formula  space group  case  experiment  theory  result
hexagonal MgCuO2  P-6m2, no. 187  -  -  DFT (r2SCAN)  D(E) averaged from about 0.2 eV below to about 0.2 eV above E$_{F}$ 0.436 states/eV per atom; mean carrier speed at the Fermi energy 2.905 10⁵ m/s
monoclinic Pt$_{3}$HfSi$_{4}$  #6  -  -  DFT-PBE  D(E) averaged from about 0.2 eV below to about 0.2 eV above E$_{F}$ 0.503 states/eV per atom
PtZnSeTe  P4/mmm  -  -  revTPSS  D(E) averaged from about 0.2 eV below to about 0.2 eV above E$_{F}$ 0.308 states/eV per atom; mean carrier speed at the Fermi energy 10.26 10⁵ m/s
tetragonal PtCo  #123  at the lattice parameters of PdPt  PtCo (P4/mmm): ordered moment 1.7 μB (for Co, on a powder)  DFT-PBE  D(E) averaged from about 0.2 eV below to about 0.2 eV above E$_{F}$ 1.223 states/eV per atom; mean carrier speed at the Fermi energy 3.345 10⁵ m/s; spin polarization near the Fermi level -67.89 %; largest on-site spin moment 2.028 μ_B
Hf3Nb3C4  P3m1  at 7.5 GPa  -  DFT-PBEsol  D(E) averaged from about 0.2 eV below to about 0.2 eV above E$_{F}$ 0.479 states/eV per atom
hexagonal MoW$_{2}$C$_{3}$  #187  -  -  DFT (r2SCAN)  D(E) averaged from about 0.2 eV below to about 0.2 eV above E$_{F}$ 0.164 states/eV per atom
trigonal MoZrSe$_{3}$Te  #156  (0001) biaxial strain, ε$_{∥}$ = -2.4%, ε$_{⊥}$ = 0  -  DFT (LDA)  D(E) averaged from about 0.2 eV below to about 0.2 eV above E$_{F}$ 0.541 states/eV per atom
hexagonal Ni$_{3}$Sb  #194  -  -  DFT (r2SCAN)  D(E) averaged from about 0.2 eV below to about 0.2 eV above E$_{F}$ 0.744 states/eV per atom
trigonal NiCo$_{2}$Si$_{6}$  #164  biaxially strained by -3.6% in the (0001) plane  -  DFT (LDA)  D(E) averaged from about 0.2 eV below to about 0.2 eV above E$_{F}$ 0.236 states/eV per atom
orthorhombic PbZr  #62  -  -  revTPSS  D(E) averaged from about 0.2 eV below to about 0.2 eV above E$_{F}$ 0.323 states/eV per atom
CeZnSbO  P4/nmm  -  -  DFT (LDA)  D(E) averaged from about 0.2 eV below to about 0.2 eV above E$_{F}$ 1.560 states/eV per atom; spin polarization near the Fermi level 93.10 %; largest on-site spin moment 0.852 μ_B
cubic ReMgSr$_{2}$Se$_{6}$  #225  -  -  DFT (r2SCAN)  D(E) averaged from about 0.2 eV below to about 0.2 eV above E$_{F}$ 0.759 states/eV per atom
rhombohedral CdGeP$_{2}$  #160  biaxially strained by +1.5% in the (0001) plane  -  DFT (LDA)  D(E) averaged from about 0.2 eV below to about 0.2 eV above E$_{F}$ 0.255 states/eV per atom; strain energy per atom 3.979 meV atom⁻¹; mean biaxial stress (tension positive) 1.880 GPa
tetragonal MnCoSr$_{2}$O$_{5}$  #123  -  -  BLYP  D(E) averaged from about 0.2 eV below to about 0.2 eV above E$_{F}$ 0.657 states/eV per atom; spin polarization near the Fermi level -73.09 %; largest on-site spin moment 2.898 μ_B
monoclinic ordered Ga$_{0.25}$Al$_{0.75}$As  #10  biaxially strained by +1% in the (100) plane  -  PBE+D3  D(E) averaged from about 0.2 eV below to about 0.2 eV above E$_{F}$ 0.303 states/eV per atom
monoclinic ordered In$_{0.5}$Ga$_{1.5}$NSb  #8  -  -  DFT-PBEsol  D(E) averaged from about 0.2 eV below to about 0.2 eV above E$_{F}$ 0.268 states/eV per atom
rhombohedral Ag$_{6}$YLu  #166  -  -  rVV10  D(E) averaged from about 0.2 eV below to about 0.2 eV above E$_{F}$ 0.551 states/eV per atom
hexagonal MgLi  #187  -  -  DFT (r2SCAN)  D(E) averaged from about 0.2 eV below to about 0.2 eV above E$_{F}$ 0.446 states/eV per atom; mean carrier speed at the Fermi energy 8.751 10⁵ m/s
CsCdI3  Pm-3m  -  -  DFT-PBEsol  D(E) averaged from about 0.2 eV below to about 0.2 eV above E$_{F}$ 0.346 states/eV per atom; Voigt–Reuss–Hill shear modulus 10.49 GPa; Hill Young's modulus E$_{H}$ 27.31 GPa; C$_{11}$ 41.56 GPa; C$_{12}$ 13.73 GPa; C$_{44}$ 8.67 GPa
PdAu2Sn2Sb  P-4m2  -  -  LDA+SOC  D(E) averaged from about 0.2 eV below to about 0.2 eV above E$_{F}$ 0.413 states/eV per atom
cubic SnNi$_{2}$Ru  #225  -  -  RPBE  D(E) averaged from about 0.2 eV below to about 0.2 eV above E$_{F}$ 1.426 states/eV per atom; mean carrier speed at the Fermi energy 1.478 10⁵ m/s
trigonal HfSi$_{3}$C$_{2}$Ge$_{2}$  #156  at p = 12 GPa  -  PW91  D(E) averaged from about 0.2 eV below to about 0.2 eV above E$_{F}$ 0.248 states/eV per atom
trigonal Al$_{3}$CuIrMo$_{3}$  #156  biaxially strained by +2% in the (0001) plane  -  DFT-PBEsol  D(E) averaged from about 0.2 eV below to about 0.2 eV above E$_{F}$ 0.542 states/eV per atom; strain energy per atom 12.41 meV atom⁻¹; mean biaxial stress (tension positive) 6.295 GPa
orthorhombic Al$_{3}$Ag  #65  +0.8% strain applied along the [010] axis  -  DFT-PBE  D(E) averaged from about 0.2 eV below to about 0.2 eV above E$_{F}$ 0.354 states/eV per atom